First-principles data

- Na2Mn3Cl8 (space group C2/m): r²SCAN volume 24 Å³ per atom [observed: Na2Mn3Cl8 (R-3m): volume 24.19 Å³/atom (diffraction)]